Formula & Symmetry & Case & experiment & Theory & Result \\
\hline
fcc Al & - & - & bulk modulus 75 GPa (adiabatic) & rev-vdW-DF2 & bulk modulus B 76 GPa \\
CrF$_{2}$ & P2$_{1}$/c & - & formation enthalpy -181 kcal/mol (single crystal, 298 K) & MS2 & formation energy per atom -2.35 eV/atom \\
Cr$_{2}$SiO$_{4}$ & Fddd & - & a = 5.7, b = 9.585, c = 11.165 Å (diffraction, on the paper's own axes) & SCAN & lattice parameter a 5.684 Å; b 9.646 Å; unit-cell parameter c 11.079 Å \\
KAg2PS4 & I-42m & on the r2SCAN structure & - & CAM-B3LYP & calculated smallest direct gap 5.70 eV \\
MAX-phase Ti$_{2}$AlN & - & - & shear modulus 112 GPa (ultrasonic pulse echo), Young's modulus 277 GPa (211 MAX phase), Poisson's ratio 0.238 (ultrasonic pulse echo) & r2SCANh & orientation-averaged shear modulus G 136 GPa; isotropic Young's modulus 324 GPa; isotropic Poisson's ratio 0.193; c$_{11}$ 359 GPa; c$_{12}$ 76.4 GPa; c$_{13}$ 97.0 GPa \\
ilmenite-type MgTiO$_{3}$ & - & - & volume 10.25 Å³/atom (diffraction) & r2SCANh & average volume per atom 10.2 Å³/atom \\
Mn3Al2Si3O12 & Ia-3d & - & - & r2SCANh & calculated bandgap 5.03 eV \\
Bi2ZnB2O7 & Pba2 & - & volume 12.13 Å³/atom (293 K, diffraction) & optB88-vdW & average volume per atom 12.3 Å³/atom \\